crystal  symmetry  system  measured  theory  volume [Å³/atom]
NiAs-type SeTi  -  at 3 GPa  SeTi (P63/mmc) at ambient pressure: volume = 17.06 Å³/atom (diffraction)  rSCAN  16.7
tetragonal Mg$_{2}$S$_{4}$Sn  I$\bar{4}$2m, tetragonal  +2.4% biaxial strain in the (100) plane  -  DFT (LDA)  24.2